PBEsol run on SnSi4 (C2/m) (remark: doubtful: the gap is so narrow that the bands may be crossed or inverted) finished: calculated lowest direct band-gap energy E_dir = 0.359 eV
GW (G₀W₀@r2SCAN) run on InGa2BP4 (R3m, #160) finished: calculated lowest direct band-gap energy E_dir = 0.920 eV
WC run on gallium oxide (Ga2O3) (Pnma, #62) (remark: doubtful: the cells may differ in a second way, such as a distortion that only some of them made, so their differences needn't come from the stated change) finished: calculated lowest direct band-gap energy E_dir = 1.599 eV [observed: Ga2O3 (β, C2/m): smallest direct gap 4.9 eV (ARPES)]
HSE06 run on CsCa4P2As (P4/mmm, #123) finished: calculated lowest direct band-gap energy E_dir = 1.505 eV
LDA run on ordered AlP0.5Sb0.5 (Pmc21, #26) finished: calculated lowest direct band-gap energy E_dir = 0.780 eV
HSE06 run on AlRhF6 (R-3, #148), +1.5% uniaxial strain parallel to [1-100] finished: calculated lowest direct band-gap energy E_dir = 4.342 eV
LDA run on RbAlPH (P63mc, #186), under biaxial strain of -1.5% in the (0001) plane finished: calculated lowest direct band-gap energy E_dir = 2.492 eV
HSE06 run on calcium trisulfide (CaS3) (Aea2, #41) finished: calculated lowest direct band-gap energy E_dir = 1.962 eV, hole conductivity effective mass (directional harmonic mean) = 0.706 m_0
WC run on Ca2LaTaO6 (R-3, #148), under 10 GPa pressure finished: calculated lowest direct band-gap energy E_dir = 4.010 eV
rSCAN run on TiPtO4 (I41md, #109), with the lattice vectors of SnPtO4 finished: calculated lowest direct band-gap energy E_dir = 0.846 eV
GW (G₀W₀@r2SCAN) run on FeRu3Ga12 (Amm2) finished: calculated lowest direct band-gap energy E_dir = 0.796 eV
TASK run on ordered Hg0.5Cd0.5S0.5Se0.5 (P63mc, #186), with the lattice vectors of HgZnSSe finished: calculated lowest direct band-gap energy E_dir = 1.065 eV
HSE06 run on Ca3SnF2 (Cmcm, #63), under biaxial strain of +0.8% in the (001) plane finished: calculated lowest direct band-gap energy E_dir = 1.527 eV
HSE06 run on Ba3Lu4O9 (R-3) finished: calculated lowest direct band-gap energy E_dir = 4.981 eV [observed: Ba3Lu4O9 (R3): band gap 5.64 eV (powder, diffuse reflectance)]
HSE06 run on ordered ZnS0.8Te0.2 (R3m, #160) finished: calculated lowest direct band-gap energy E_dir = 1.146 eV
PBEsol run on copper(III) oxide (Cu2O3) (Fdd2, #43), with the lattice vectors of Ag2O3 (remark: doubtful: the gap is so narrow that the bands may be crossed or inverted) finished: calculated lowest direct band-gap energy E_dir = 0.059 eV
evGW0@r2SCAN run on B4N3P (Cm, #8), under biaxial strain of -0.5% in the (001) plane finished: calculated lowest direct band-gap energy E_dir = 2.184 eV
HSE06 run on MgBi2O6 (P42/mnm), +2% uniaxial strain along [001] finished: calculated lowest direct band-gap energy E_dir = 0.904 eV [observed: unstrained MgBi2O6 (trirutile, P42/mnm): band gap 1.61 eV]
r2SCAN0+SOC run on AgInAt4 (I-4, #82), under biaxial strain of +1.6% in the (001) plane finished: calculated lowest direct band-gap energy E_dir = 2.136 eV
HSE06+D3 run on Sc2H2IBr3 (P3m1, #156) finished: calculated lowest direct band-gap energy E_dir = 3.185 eV
MGGAC run on Cd3Se2Te (P3m1, #156), under biaxial strain of +1.5% in the (0001) plane finished: calculated lowest direct band-gap energy E_dir = 1.367 eV
GW (G₀W₀@r2SCAN) run on BeSiSb2 (I-42d, #122) finished: calculated lowest direct band-gap energy E_dir = 1.394 eV
r²SCAN run on Al2Ga2P2BiSb (Pmm2, #25) finished: calculated lowest direct band-gap energy E_dir = 0.319 eV
M08-SO run on ordered Zn0.5Hg0.5Te (P3m1, #156), under biaxial strain of -1.5% in the (11-20) plane finished: calculated lowest direct band-gap energy E_dir = 2.202 eV
rSCAN run on CsHS (P21/m) finished: calculated lowest direct band-gap energy E_dir = 3.527 eV
HSE06 run on In2Al5As6Sb (R3m, #160), under biaxial strain of -1.5% in the (0001) plane finished: calculated lowest direct band-gap energy E_dir = 0.327 eV
HSE06 run on LiAlSn2O6 (R3, #146) finished: calculated lowest direct band-gap energy E_dir = 4.365 eV
r²SCAN run on GaAl5N6 (P3m1) finished: calculated lowest direct band-gap energy E_dir = 3.816 eV
HSE06 run on Ba2LaNbO6 (R-3, #148), under biaxial strain of -0.8% in the (0001) plane finished: calculated lowest direct band-gap energy E_dir = 4.732 eV
r2SCAN+SOC run on ordered CaS0.75Se0.25 (P4/mmm, #123), under 0.5 GPa pressure finished: calculated lowest direct band-gap energy E_dir = 2.567 eV
HSE06 run on zinc-blende boron arsenide, -2% uniaxial strain parallel to [001] finished: calculated lowest direct band-gap energy E_dir = 3.875 eV [observed: unstrained BAs (F-43m): smallest direct gap 4.12 eV (298 K, ellipsometry)]
r²SCAN run on calcium bromide (CaBr2) (Fm-3m, #225) finished: calculated lowest direct band-gap energy E_dir = 4.362 eV